DFT results

At the r²SCAN level, tungsten trisulfide (WS3) (P21/c) shows a harmonic mean of the directional hole effective masses of 1.474 m_e.
According to SCAN, AgCuIn (I4mm) has an electronic density of states near the Fermi level (within about 0.2 eV) of 0.235 states/eV per atom and a mean Fermi velocity ⟨vF⟩ of 12.59 10⁵ m/s.
At the GGA-PBE level, TiTaSi4 (F222) shows an electronic density of states near the Fermi level (within about 0.2 eV) of 0.262 states/eV per atom.
At the r²SCAN level, ordered WGe0.25Si1.75 (Amm2) (at p = 4 GPa) shows a cell length a of 9.072 angstrom, a lattice constant b of 4.534 angstrom, a lattice parameter c of 7.812 angstrom, a calculated density of 10.38 g cm⁻³ and an average nearest-neighbor distance of 2.583 angstrom.
According to GGA-PBE, ordered Cd0.75Zn0.25S (P3m1) (+1.2% biaxial strain parallel to (0001)) has a harmonic mean of the directional hole effective masses of 0.345 m_e, a strain energy of 2.114 meV/atom and an average in-plane stress (σxx + σyy)/2 (tensile > 0) of 1.061 GPa.
According to GGA-PBEsol, Ru3Co (Pmm2) has an electronic density of states near the Fermi level (within about 0.2 eV) of 1.026 states/eV per atom, a mean Fermi velocity ⟨vF⟩ of 3.810 10⁵ m/s, a degree of spin polarisation around EF of 2.87 % and a largest on-site spin moment of 0.382 Bohr magnetons.
According to vdW-DF-cx, CoPtPdNi (Pmmm) has a ΔEf of 0.01 eV atom⁻¹.
According to GGA-PBE, NiCoAl (F-43m) has an average volume per atom of 13.8 Å^3/atom.
According to PBE+D2, Mn2Sb2O5 (P-3m1) has a magnetic moment of 1.11 μ_B/atom.
When Rh (ccp, Fm-3m) is measured, the density is 12.41 g/cm³ (293 K). At the GGA-PBE level, hexagonal close-packed rhodium shows a calculated density of 12.10 g cm⁻³, an average nearest-neighbor distance of 2.700 angstrom, a cell length a of 2.726 angstrom, a lattice parameter c of 4.388 angstrom and a mean Rh-site bond distance (CN = 12) of 2.713 angstrom.
According to GGA-PBE, NaAg3Li4S4 (P-43m) (+2% biaxial strain parallel to (001)) has an average volume per atom of 18.9 Å^3/atom.
In the lab, HfO2 (P21/c) shows a shear modulus of 109.2 GPa (powder, sonic resonance at room temperature). In the lab, HfO2 (phase not stated) shows a Young's modulus of 220 GPa. At the LDA level, rutile hafnium oxide shows a VRH shear modulus G of 105.6 GPa, a Young's modulus (Voigt–Reuss–Hill average) of 276.2 GPa, an elastic tensor component C11 of 289.9 GPa, an elastic tensor component C12 of 216.9 GPa and an elastic tensor component C13 of 168.6 GPa.
According to GGA-PBE, HgPtSb (P4/nmm) (at p = 1.5 GPa) has a calculated energy band gap of 0.00 eV.
According to GGA-PBEsol, ZrGeO4 (I-4m2) (+3% biaxial strain in the (110) plane) has a calculated energy band gap of 2.77 eV.
According to PBE0, KMnH3 (Pm-3m) has a largest on-site spin moment of 4.348 Bohr magnetons.
At the GGA-PBE level, Nb2CN (P3m1) (-2% uniaxial strain along [1-100]) shows an electronic density of states near the Fermi level (within about 0.2 eV) of 0.668 states/eV per atom, a strain energy of 1.101 meV/atom and a uniaxial tensile stress (negative in compression) of -1.825 GPa.
At the RPBE+D3 level, epsilon-indium monoselenide (-0.8% biaxial strain parallel to (0001)) shows a strain energy of 0.922 meV/atom and an average in-plane stress (σxx + σyy)/2 (tensile > 0) of -0.586 GPa.
At the GGA-PBEsol level, RbZrBr3 (P63/mmc) (strained +1.5% in shear between [1-100] and [11-20]) shows a calculated energy band gap of 0.00 eV.
At the GGA-PBE level, V3Mn3Ga2N2 (P-4m2) shows a magnetic moment of 0.39 μ_B/atom.
According to GGA-PBE, RhCd (P63/mmc) has a calculated energy band gap of 0.00 eV.
According to LDA, CoPtCu2 (Pmmm) has an electronic density of states near the Fermi level (within about 0.2 eV) of 1.221 states/eV per atom, a mean Fermi velocity ⟨vF⟩ of 2.483 10⁵ m/s, a degree of spin polarisation around EF of -70.28 % and a largest on-site spin moment of 1.636 Bohr magnetons.
According to GGA-PBEsol, ordered Ga0.5Al0.5P0.75As0.25 (Pm) (uniaxial strain ∥ [100]: +1.2%) has an average volume per atom of 21.0 Å^3/atom.
According to r2SCAN+rVV10, ordered CuIn0.5Al0.5O2 (P2/m) has an electron effective mass of 0.55 m_e.
At the PBE+D3(BJ) level, TiPtS4 (P2/m) shows a calculated density of 5.649 g cm⁻³, an average nearest-neighbor distance of 2.406 angstrom, a cell length a of 5.447 angstrom, a lattice constant b of 3.477 angstrom, a lattice parameter c of 5.765 angstrom and a cell angle beta (conventional cell) of 91.81 °.
According to GGA-PBEsol, ordered Ta0.5Nb0.5Se4 (P422) (+2.4% biaxial strain parallel to (001)) has an average volume per atom of 23.1 Å^3/atom.
At the GGA-PBEsol level, YTl2GaSe4 (P2/m) shows a ΔEf of -0.83 eV atom⁻¹.
In experiments on unstrained W0.5Mo0.5Se2 (alloy, P63/mmc), the smallest direct gap is 1.56 eV (optical absorption at room temperature). According to HSE06@PBE, ordered W0.5Mo0.5Se2 (P-6m2) (+1% biaxial strain parallel to (0001)) has a calculated Eg^dir of 1.664 eV.
According to PET-OMat-S (machine-learned potential), Na2NiCl4 (I41/amd) (+4.5% biaxial strain parallel to (001)) has a strain energy of 8.779 meV/atom and an average in-plane stress (σxx + σyy)/2 (tensile > 0) of 1.413 GPa.
According to LDA, a two-dimensional crystal of BiSbSe3 (+1.2% equibiaxial in-plane strain) (remark: doubtful) has an electron affinity (EA) of 5.41 eV.
At the PET-OMAD-S (machine-learned potential) level, B1 silver chloride (-3% biaxial strain parallel to (110)) shows a strain energy of 4.505 meV/atom and an average in-plane stress (σxx + σyy)/2 (tensile > 0) of -1.151 GPa.
At the LDA level, gallium(II) sulfide (GaS) (P-6m2) (-1.5% biaxial strain parallel to (0001)) shows a strain energy of 4.820 meV/atom and an average in-plane stress (σxx + σyy)/2 (tensile > 0) of -2.345 GPa.
At the GGA-PBE level, HfTaN2 (P4/nmm) shows an electronic density of states near the Fermi level (within about 0.2 eV) of 0.360 states/eV per atom.